Formula & Space group & observed & Functional & V/N [Å^3/atom] \\
\hline
rock-salt strontium sulfide & Fm$\bar{3}$m, cubic & volume 27.26 Å³/atom (diffraction) & MACE-MPA-0 (a learned potential that was trained on PBE), at its own relaxed structure and not DFT's & 27.8 \\
iron pyrite (FeS$_2$) & - & volume 13.24 Å³/atom (diffraction) & B3LYP & 14.2 \\
sphalerite-type copper(I) fluoride & - & - & DFT (PBEsol) & 13.5 \\
orthorhombic beryllium silicon nitride & - & volume 8.36 Å³/atom (diffraction) & vdW-DF3-opt2 & 8.4 \\
lithium triniobate & P2$_1$/c, monoclinic & volume 11.39 Å³/atom (diffraction) & revPBE & 12.2 \\
double perovskite barium magnesium tungstate & - & volume 13.32 Å³/atom (diffraction) & DFT (PBEsol) & 13.2 \\
SrMg$_3$SiN$_4$ & I4$_1$/a, tetragonal & volume 12.40 Å³/atom (293 K, diffraction) & revTPSS & 12.6 \\
CaCu5-type lanthanum pentanickel & - & volume 14.42 Å³/atom (diffraction) & revPBE+D3 & 13.7 \\
C15 LaRh$_2$ & - & volume 18.49 Å³/atom (diffraction) & revPBE+D3 & 18.1 \\
K$_3$B$_6$O$_{10}$Br & R3m, rhombohedral & volume 13.08 Å³/atom (293 K, diffraction) & rev-vdW-DF2 & 13.1 \\
Ni$_2$Mo$_3$O$_8$ (nickel molybdenum oxide) & P6$_3$mc, hexagonal & - & vdW-DF3-opt2 & 10.8 \\
tetragonal zirconia & - & volume 11.13 Å³/atom (diffraction) & BLYP & 12.0 \\